Simulation summary

We ran MACE-MPA-0 (machine-learned potential) on tetragonal SnZrC2 [P-4m2] and found that its formation enthalpy is 0.43 eV atom⁻¹.

We ran HSE on zinc blende GaAs [F-43m] and found that its theoretical minimum direct band gap is 1.451 eV. Experimentally, it has a band gap of 1.4 eV (zincblende).

When hexagonal BN [P-6m2] is calculated with r2SCAN+rVV10, the arithmetic mean of the Voigt and Reuss shear moduli is 102.7 GPa, the polycrystalline Young's modulus (Hill) is 250.4 GPa, the single-crystal elastic constant C11 is 934.7 GPa, the single-crystal elastic constant C12 is 207.7 GPa and the single-crystal elastic constant C13 is -1.16 GPa. As measured, BN (cubic, F-43m) has a shear modulus of 409 GPa (isotropic average). As measured, BN (h-BN, P63/mmc) has a Young's modulus of 84 GPa (ceramic, 298 K).

When cubic SnZrPb2O6 [Fm-3m] is calculated with GGA-PBEsol, the theoretical VBM–CBM gap is 2.49 eV.

We ran PBE+U on tetragonal AlMnAgF6 [P4_2nm] and found that its average volume per atom is 13.4 Å3/atom.

We ran GGA-PBEsol on orthorhombic TiSi [Cmmm] (+1% isotropic strain within the (100) plane) and found that its average volume per atom is 14.2 Å3/atom.

When orthorhombic WGe2SiO8 [Immm] (-2.4% isotropic strain within the (001) plane) is calculated with PET-MAD-S 1.6 (machine-learned potential), the average volume per atom is 9.1 Å3/atom.

When MoB2 [P63/mmc] (at 4 GPa) is calculated with GGA-PBE, the average volume per atom is 9.1 Å3/atom. In experiments on MoB2 (P6/mmm) at ambient pressure, the volume is 8.27 Å³/atom (diffraction).

When ScInN2 [R-3m] is calculated with PET-OMAD-S (machine-learned potential), the single-crystal elastic constant C44 is 82.28 GPa.

When rutile-type ZrO2 is calculated with SevenNet-l3i5 (machine-learned potential), the relative energy E_rel (reference: P42/nmc structure) is 14.60 meV/atom.

We ran GGA-PBEsol on tetragonal Ni8CO [P4/mmm] ([001] axis strained uniaxially by +2%) and found that its net spin moment is 0.24 μB/atom.

We ran HSE on tetragonal TiCaO3 (constrained to the SrTiO3 lattice) and found that its theoretical VBM–CBM gap is 3.65 eV. When unstrained TiCaO3 (Pnma) is measured, the band gap is 3.4 eV (ceramic, approximate).

When zinc blende NbN is calculated with GGA-PBE, the theoretical density is 6.567 g/cc, the average nearest-neighbor distance ⟨dNN⟩ is 2.063 Å, the unit-cell parameter a is 4.764 Å and the shortest interatomic distance involving Nb is 2.063 Å. When NbN (fcc, Fm-3m) is measured, the density is 8.4 g/cm³ (298 K).

When rhombohedral RuCo [R-3m] (constrained to the CoFe lattice) is calculated with GGA-PBEsol (remark: doubtful), the DOS near EF (about ±0.2 eV) is 1.150 states/eV per atom.

We ran PET-OMat-S (machine-learned potential) on orthorhombic Al2RhTi [Pmc2_1] and found that its minimum optical phonon frequency ω_min at the Γ point (imaginary modes negative) is 57.24 cm^-1.

When trigonal NbTaSSe3 [P3m1] (+3% biaxial strain in (0001), no Poisson relaxation) is calculated with PBE+D3(BJ), the strain energy is 23.06 meV/atom and the avg. in-plane stress (+ = tension) is 5.987 GPa.

When hexagonal Ni2AsBr [P-6m2] (at 15 GPa) is calculated with r²SCAN (remark: doubtful: it relaxed to a cell whose proportions differ from the given one's by over 8%), the average volume per atom is 14.4 Å3/atom.

We ran HSE on rhombohedral Cr2InCuSe6 [R3] and found that its highest spin magnetic moment among all atomic sites is 3.123 μ_B.

When monoclinic SnSiSe4 [C2] is calculated with GGA-PBEsol, the me* is 0.37 mₑ.

When trigonal PbGe2C3 [P3m1] is calculated with GGA-PBE (remark: without LO-TO splitting), the ω_max(Γ) is 714 cm^-1.

We ran MACE-MPA-0 (machine-learned potential) on cubic BiAuNi2 [Fm-3m] and found that its longitudinal sound velocity vl (polycrystalline) is 3.150 km/s, its polycrystalline transverse sound velocity is 1.125 km/s and its Debye temperature from elastic constants is 149.5 K.

When WMoGeSi3 [Amm2] (-2.25% uniaxial strain along [010], other dimensions held) is calculated with r²SCAN, the theoretical VBM–CBM gap is 0.00 eV.

We ran r²SCAN on monoclinic CaCH2O3Cl [C2/m] (+2% isotropic strain within the (001) plane) and found that its unit-cell parameter a is 10.00 Å, its b-axis lattice constant is 7.474 Å, its lattice parameter c is 6.986 Å, its theoretical density is 2.370 g/cc, its average nearest-neighbor distance ⟨dNN⟩ is 1.425 Å and its shortest C–X distance (X in the first shell) is 1.263 Å. Experimentally, CaCH2O3Cl (C2/m) has b = 7.38 Å (single crystal, 297 K, single-crystal X-ray diffraction, on the paper's own axes).

When trigonal PtSTe [P3m1] (at 1 GPa) is calculated with optB88-vdW, the theoretical VBM–CBM gap is 0.00 eV.